Calculated properties

According to DFT-PBE, Ga1 In1 N4 Sc2 (P3m1, #156) (remark: without LO-TO splitting) has a highest zone-center phonon frequency of 638 cm⁻¹.
At the DFT-PBEsol level, Ge1 O8 Si3 (P-4, #81) (+1.6% biaxial strain in the (001) plane) shows a mean electron effective mass of 0.60 electron masses.
According to MACE-MPA-0 (machine-learned potential), O4 Ta1 V1 (Cmc21, #36) has a volume of 12.5 Å³ per atom.
According to DFT-r2SCAN, Cr1 Ge2 O7 Sr1 (Cmcm, #63) has a largest spin moment on one atom of 2.040 μB.
At the PET-OMat-S (machine-learned potential) level, B1 In1 Sb2 (P3m1, #156) shows an elastic constant C44 of 17.28 GPa, a Poisson's ratio (Hill average) of 0.348, a Vickers hardness (empirical estimate) of 2.323 GPa, a longitudinal speed of sound in a polycrystal of 3.339 km/s, a transverse speed of sound in a polycrystal of 1.612 km/s and an elastic Debye temperature of 182.3 K.
At the optB88-vdW level, tetragonal Bi2Pd shows a volume of 25.9 Å³ per atom. Experiment gives Bi2Pd (I4/mmm) a volume of 24.46 Å³/atom (diffraction).
At the DFT-PBEsol level, Al2 O6 Pb1 Ti1 (I-42m, #121) (at 20 GPa) shows a volume of 9.1 Å³ per atom.
According to PBE+D3(BJ), Al2 Bi1 Lu1 O6 (Fm-3m, #225) has a theoretical smallest direct gap of 2.563 eV.
At the DFT-PBEsol level, Mg3HgS3Se (Pm) shows a density of 3.873 g/cm³, a mean distance to the nearest neighbour of 2.475 Å, a lattice constant a of 6.624 Å, a lattice constant b of 4.107 Å, a lattice constant c of 7.072 Å and a β of the conventional cell of 90.14 °.
According to RPBE, Ge1 N2 O1 Si1 (Cm, #8) (-2.4% uniaxial strain along [001]) has a theoretical band gap of 3.82 eV.
According to DFT-PBE, Cd3 Pt3 Sn2 (Pm, #6) has a volume of 20.8 Å³ per atom.
According to rev-vdW-DF2, Al1 B1 N2 (P-3m1, #164) (at 8 GPa) has a volume of 10.5 Å³ per atom.
According to WC, ZnCuSi (P-62m) (on the lattice of ScCuSi) has a theoretical band gap of 0.00 eV.
According to DFT (LDA), rhombohedral CrCl3 has a largest spin moment on one atom of 3.155 μB. Experimentally, it has an ordered moment of 2.86 μB (single crystal, for Cr, 5.5 K, single-crystal neutron diffraction).
At the SevenNet-0 (machine-learned potential) level, Br1 F1 Tl2 (P4/mmm, #123) shows a formation energy of -1.22 eV per atom.
According to DFT-r2SCAN, Si11 Sn1 (C222, #21) (-1.5% biaxial strain in the (001) plane) has a longest distance from Sn to its first shell of neighbours of 2.836 Å and a strain normal to the (001) plane of 0.770 %.